Computed values

Formula, Symmetry, System, measured, Functional, Remark, Result
Ca1 Cd1 Ge1, P-62m, -, -, PBEsol, doubtful, mean density of states in a window of roughly ±0.2 eV centred on EF 0.115 states/eV per atom
Mo1 N2 Nb1, P-3m1, +1% (10-10) biaxial strain, -, PET-MAD-S 1.6 (machine-learned potential), -, "E_strain 3.687 meV/atom; average in-plane normal stress (+ tensile, − compressive) 5.838 GPa"
Si4 Ti2 V1 Zr1, Pmmm, under 20 GPa, -, LDA, -, mean density of states in a window of roughly ±0.2 eV centred on EF 0.568 states/eV per atom
Al1 B7 P8, P-6m2, -, -, PET-MAD-S 1.6 (machine-learned potential), doubtful: it includes the strain energy of another functional's geometry, ΔEf 0.1 eV atom⁻¹
Nb1 O8 Ti2 W1, P2/m, +1% (010) biaxial strain, -, PBE, -, theoretical Eg 0.0 eV
ZrN, Fm-3m, on the lattice of InN, "unstrained ZrN (Fm-3m): Poisson's ratio = 0.25, Debye temperature = 515 K (calorimetric, heat capacity); unstrained ZrN (rock salt, Fm-3m): C44 = 138 GPa", LDA, -, elastic constant C44 122.0 GPa; ν_VRH 0.230; longitudinal sound velocity vl (polycrystalline) 7.688 km s⁻¹; vt (polycrystal) 4.554 km s⁻¹; elastic-constant Debye temperature TD 651.2 K
ZrGeO4, P-4m2, -, -, PBEsol, doubtful, direction-averaged hole mass mh (harmonic mean) 1.527 mₑ
AuCu3Sn4, C2/m, +3% shear strain between [010] and [100], -, PBEsol, doubtful, shearing stress 1.253 GPa
Ag2 Au1 Pd1, Pmm2, "(001)-plane biaxial strain: -3%, cell clamped out of plane", -, PBEsol, -, theoretical Eg 0.0 eV
HgZnSe2, P3m1, -, -, PBE, -, bulk modulus K 48 GPa
Co1 Fe2 Ni1, P-6m2, -1% (11-20) biaxial strain, -, PBEsol, -, total magnetic moment per atom 1.5 Bohr magnetons per atom
ordered GeS0.25Se0.5Te0.25, Pm, "(001)-plane biaxial strain: +2.25%, cell clamped out of plane", -, rVV10, -, "E_strain 6.549 meV/atom; average in-plane normal stress (+ tensile, − compressive) 1.693 GPa"
orthorhombic silicon diselenide, Ibam, +1.5% (100) biaxial strain, "SiSe2 (Ibam): a = 5.998 Å (structure determination, on the paper's own axes); unstrained SiSe2 (Ibam): density = 3.65 g/cm³", r²SCAN+D3(BJ), -, unit cell dimension a 5.890 Å; c 5.927 Å; volumetric mass density 3.607 g/cm3; mean nearest-neighbor separation 2.287 Å; shortest bond length from Si to its first coordination sphere 2.287 Å; longest Si–X distance (X = first-shell neighbor) 2.287 Å
PbNbO3, Pm-3m, -, -, r2SCAN, -, mean density of states in a window of roughly ±0.2 eV centred on EF 0.395 states/eV per atom
Na1 Sb1 Se2, R-3m, -, -, PBEsol, -, electron band mass 0.16 mₑ
Ir2 Pd1, I4/mmm, under uniaxial strain of -4.5% in the [001] direction, -, RPBE, -, mean density of states in a window of roughly ±0.2 eV centred on EF 1.217 states/eV per atom
Co3 Ni2 Si10, Immm, +3% (001) biaxial strain, -, SevenNet-l3i5 (machine-learned potential), -, volume per atom 13 A^3/atom
ordered Ge0.5Si0.5O2, C2, -, -, HSE06@PBE, -, theoretical Eg 6.3 eV
Ag1 F4 Sc1, P4/mmm, under 8 GPa, -, PET-OMat-S (machine-learned potential), -, volume per atom 16 A^3/atom
zinc oxide, -, -, "highest zone-centre phonon = 551.7 cm⁻¹ (single crystal, 10 K, inelastic neutron scattering)", PET-OMat-S (machine-learned potential), without LO-TO splitting, highest optical phonon frequency at Γ 512 cm⁻¹
SrRuO3, I4/mcm, +2% uniaxial strain along [001], -, PET-OMat-S (machine-learned potential), -, E_strain 2.673 meV/atom; longitudinal stress in uniaxial tension (+) or compression (−) 3.351 GPa
Cd2 Ti1, P63/mmc, -, -, SevenNet-l3i5 (machine-learned potential), -, lowest ω_opt(Γ) (< 0 if imaginary) -29.63 cm⁻¹
InGaS2, P63mc, -, -, PBE+D3(BJ), -, lowest ω_opt(Γ) (< 0 if imaginary) 21.13 cm⁻¹
sodium oxide, Pn-3m, -, -, revPBE, -, theoretical minimum direct band gap 0.776 eV
YSc2AlN4, P1, P1 order with 58% unlike pairs, -, SCAN, -, direction-averaged hole mass mh (harmonic mean) 0.604 mₑ
As2 Cu3 I2 Ta1, Cmm2, -, -, PBEsol, -, unit cell dimension a 8.070 Å; cell parameter along the b axis 8.153 Å; c 5.799 Å; volumetric mass density 6.747 g/cm3; mean nearest-neighbor separation 2.448 Å
Sc2 Sn1 Te4, -, two-dimensional crystal, -, PBEsol, -, mean nearest-neighbor separation 2.930 Å; height difference Δz between the highest and lowest atoms 10.57 Å; unit cell dimension a 4.181 Å; average Sc-site bond length (6 nearest neighbors) 2.935 Å
As3 Ga7 P4, R3, "(0001)-plane biaxial strain: +1%, cell clamped out of plane", -, revPBE, -, theoretical minimum direct band gap 1.162 eV
C1 Mo2 N3 Ta2, P4/mmm, under 8 GPa, -, PBEsol, doubtful, mean density of states in a window of roughly ±0.2 eV centred on EF 0.604 states/eV per atom
Mn1 O6 Rb1 V1, Imma, -, -, SevenNet-0 (machine-learned potential), -, Voigt–Reuss–Hill shear modulus 32.17 GPa; Hill-averaged Young's modulus 83.72 GPa
ordered In0.75Al0.25Sb0.5As0.5, C2, -, -, PBEsol, without LO-TO splitting, highest optical phonon frequency at Γ 331 cm⁻¹
As2 Co1 Li2 Mn1, P-4m2, "(001)-plane biaxial strain: +2.4%, cell clamped out of plane", -, PBEsol, doubtful, mean density of states in a window of roughly ±0.2 eV centred on EF 0.580 states/eV per atom; spin polarization near EF 1.22 %; maximum local spin moment 2.527 μB